Calculated properties

Calculations on FeCoNi3 in I4mm with MEAM (force field) yield an atomic volume of 11.2 Å³/atom.

Calculations on Be2Sn2P3Sb in P1 with r²SCAN yield an atomic volume of 21.7 Å³/atom.

Calculations on Co2Rh in No. 129 with PBEsol yield an atomic volume of 11.6 Å³/atom.

Calculations on CuPtZr4 in No. 123 with PBEsol yield an atomic volume of 19.2 Å³/atom.

With r²SCAN, we obtain for ThNiPb in F-43m an atomic volume of 24.2 Å³/atom.

With PBEsol, we obtain for Pb3SSe2 in C2/m an atomic volume of 27.4 Å³/atom.

With PBEsol, we obtain for InCoTi2 in No. 12 an atomic volume of 16.3 Å³/atom.

With HSE06, we obtain for Ca4As2ClI in C2/m an atomic volume of 29.1 Å³/atom.

Experiment gives As (R-3m) a volume of 21.33 Å³/atom (78 K, diffraction). With PET-OMat-S+D3(BJ) (machine-learned potential), we obtain for α-arsenic an atomic volume of 21.1 Å³/atom.

With PBEsol, we obtain for Y6AsP4Bi in C2/m an atomic volume of 23.6 Å³/atom.

With PBEsol, we obtain for Ca2Pb in Pnma an atomic volume of 30.7 Å³/atom.

Calculations on HfZrTiVTe8 in Cm with r2SCAN+D3(BJ) yield an atomic volume of 28.4 Å³/atom.